First-principles data

PBEsol gives LiAgIn₄Se₆I₂ (P1, #1) (remark: doubtful) a hole mass (harmonic mean over directions) of 0.445 m_e.
HISS predicts that V₃Mo₂Rh (101) (P4/mmm, #123) (11.5 Å film) has a density of states within about 0.2 eV of the Fermi level of 0.562 states/eV per atom.
HSE06 predicts that rhenium at the tungsten position (Re_W) (next to 8 V and 6 W) in TaV₂W₃ (P4/mmm, #123) (1 in 12) (remark: doubtful: it includes the strain energy of another functional's geometry) has a substitution energy of -1.02 eV.
rMS-RPBEl predicts that Ru₄Pt (101̄0) (P6₃/mmc, #194) (9.4 Å film) has a density of states within about 0.2 eV of the Fermi level of 1.249 states/eV per atom.
PBEsol predicts that RbErO₂ (112̄0) (R3̄m, #166) (5.2 Å film) has a largest spin moment on one atom of 2.861 μB.
BLYP predicts that cobalt at the ruthenium position (Co_Ru) (next to 7 Ru and 6 Si) in Ru₅Si₃ (Pbam, #55) (1 in 20) has a density of states within about 0.4 eV of the Fermi level of 0.759 states/eV per atom.
r²SCAN predicts that a neutral lithium-site vacancy (V_Li) in RbLi₂F₃ (I4/mmm, #139) (30-atom cell) has a mean outward shift of the defect site's first shell of neighbours of 0.191 Å and a largest shift of a host atom of 0.320 Å.
LDA gives Mg₂AgGaS₄ (I4̄2m, #121) (remark: doubtful: it includes the strain energy of another functional's geometry) a formation energy of -1.06 eV/atom.
r²SCAN gives germanium at the indium position (Ge_In) in La₃InO (R3̄m, #166) (1 in 7) a density of states within about 0.4 eV of the Fermi level of 0.713 states/eV per atom.
HISS gives the (001) surface of BaHfSe3 (Cmcm) (5.2 Å film) (remark: doubtful: it includes the strain energy of another functional's geometry) a surface energy of 0.32 J/m2.
r²SCAN predicts that a neutral Sr vacancy in SrBi2ZrO6 (R3) (40-atom cell, from the pure elements) has a formation energy of 6.10 eV.
r2SCAN+SOC gives ScSb (112̄0) (P6₃/mmc, #194) (10.2 Å film) (remark: doubtful: it includes the strain energy of another functional's geometry) a surface energy of 1.11 J/m2.
PBEsol gives ZrIrAl₂ (Cmcm, #63) a density of states within about 0.4 eV of the Fermi level of 0.532 states/eV per atom.
vdW-DF3-opt2 predicts that Hf₂PdCu₂ (P4/mbm, #127) has a computed band gap of 0.00 eV.
GW (G0W0@r2SCAN) gives manganese at the germanium position (Mn_Ge) in orthorhombic GeSe (1 in 16) a computed widest gap near the Fermi level of 1.301 eV and a computed gap between filled and empty levels of 1.301 eV. Measurements on undoped GeSe (Pnma) find a band gap of 1.08 eV (powder, optical reflectance).
PBEsol gives Se substituting for Te (4-fold site) in Cs2Te3 (Immm) (1 in 21) a substitution energy of 0.20 eV.